Compound, Space group, Case, Functional, Remark, Average volume per atom [Å³/atom], lab value
trigonal Ga₂In₂As₃P, P3m1, -, vdW-DF-cx, -, 26, -
tetragonal Nb₂HfN₃, I4/mmm, uniaxial strain ∥ [001]: -1%, PET-MAD-S 1.6 (machine-learned potential), -, 11, -
beta-cristobalite silicon dioxide, Fd3̄m, -, DFT-PBEsol, -, 17, volume 15.04 Å³/atom (diffraction)
antiperovskite PdCu₃N, -, +1.5% equibiaxial strain in (110), WC, -, 11, -
Co3Ag2Cu, P3m1, -1.6% biaxial strain in the (0001) plane, DFT-PBE, -, 13, -
HfZr4O10, R-3m, -, DFT-r2SCAN, -, 11, -
rhombohedral Ge₃Sn, R3m, uniaxial strain ∥ [112̄0]: -3%, SevenNet-l3i5 (machine-learned potential), -, 26, -
monoclinic Al₃Sc₂B₃N₈, Pm, -, PET-OMat-S+D3(BJ) (machine-learned potential), -, 9, -
orthorhombic AlNbB₄, Pmmm, -, MACE-MPA-0 (machine-learned potential), -, 9, -
trigonal Si₂SeCTe₅, P3m1, at p = 4 GPa, rev-vdW-DF2, doubtful: the cell's symmetry or starting geometry may have kept it from a lower structure, 22, -
MnFe5Se6, P-3m1, -1.2% biaxial strain in the (0001) plane, DFT (LDA), -, 13, -
EuRe4B4, P42/n, -, PBE+U, -, 13, -
trigonal AuAl₂ (purple gold), P3̄m1, -, PET-OMat-S (machine-learned potential), -, 17, AuAl2 (Fm-3m): volume 18.00 Å³/atom (diffraction)
tetragonal Ni₂Pt₃Fe₅, P4/mmm, -3% equibiaxial strain in (100), EAM (force field), -, 12, -
hexagonal VN (vanadium mononitride), P6₃/mmc, -, DFT-PBE, -, 9, VN (Fm-3m): volume 8.77 Å³/atom (diffraction)
Ga3AlN4, P3m1, +0.8% uniaxial strain along [0001], PET-OMAD-S (machine-learned potential), -, 11, -